Simulation summary

Compound; Space group; lab value; Functional; Remark; Highest-frequency Γ mode without LO–TO splitting [cm⁻¹]
SrGe(BO3)2; R-3; -; r2SCAN; without LO-TO splitting; 1245
monoclinic W(PO4)F; C2/c, no. 15; -; r2SCAN+U; without LO-TO splitting; 1167
tetragonal Zn5SeS4; I-4m2, no. 119; -; r2SCAN; without LO-TO splitting; 333
orthorhombic SrPdPt2O6; Cmmm, no. 65; -; r2SCAN; without LO-TO splitting; 674
rhombohedral Ba3Ga(BO3)3; R-3, no. 148; -; r2SCAN; without LO-TO splitting; 1296
trigonal SrPdWO6; P312, no. 149; -; r2SCAN; without LO-TO splitting; 774
monoclinic BaPt2S4; P21/m, no. 11; -; r2SCAN; without LO-TO splitting; 469
double perovskite strontium copper tungstate; -; highest zone-centre phonon = 857 cm⁻¹ (polycrystal, 295 K, Raman); r2SCAN; without LO-TO splitting; 842
triclinic Ag(C2H6N2S)(CN); P-1, no. 2; -; r2SCAN+rVV10; without LO-TO splitting; 3469
orthorhombic Sr2MgS3; Pnma, no. 62; -; r2SCAN; without LO-TO splitting; 383
tetragonal Zn2VO(PO4)2; I4cm, no. 108; -; r2SCAN+U; without LO-TO splitting; 1244
monoclinic BaTeSe2; Pm, no. 6; -; r2SCAN+rVV10; "has imaginary modes; without LO-TO splitting"; 159
monoclinic Ag2CdP2S6; C2/c, no. 15; -; r2SCAN+rVV10; without LO-TO splitting; 553
monoclinic Ba2MgSi2O7 (dibarium magnesium disilicate); C2/c, no. 15; -; r2SCAN; without LO-TO splitting; 977
tetragonal Li2SrGeS4; I-42m, no. 121; -; r2SCAN; without LO-TO splitting; 396
Ca2VO4; P21/c; -; r2SCAN+U; "has imaginary modes; without LO-TO splitting"; 825
rhombohedral K3Ag3As2; R-3m, no. 166; -; r2SCAN+rVV10; without LO-TO splitting; 242
WPO5; P212121; -; r2SCAN+U; without LO-TO splitting; 1261
monoclinic La2W3O12 (lanthanum(III) tungstate); C2/c, no. 15; highest zone-centre phonon = 950 cm⁻¹ (alpha, modulated scheelite-type, powder, 300 K, Raman scattering); r2SCAN; without LO-TO splitting; 960
orthorhombic MgTeO4; Cmmm, no. 65; -; r2SCAN; without LO-TO splitting; 789
tetragonal BaNd2Sc2O7; P42/mnm, no. 136; -; r2SCAN; without LO-TO splitting; 711
monoclinic Bi3Te4O10Cl5; C2/m, no. 12; -; r2SCAN+rVV10; "has imaginary modes; without LO-TO splitting"; 828
cubic CrSbSe; P213, no. 198; -; r2SCAN; without LO-TO splitting; 247
monoclinic Li2C2O4 (dilithium oxalate); P21/c, no. 14; -; r2SCAN; without LO-TO splitting; 1776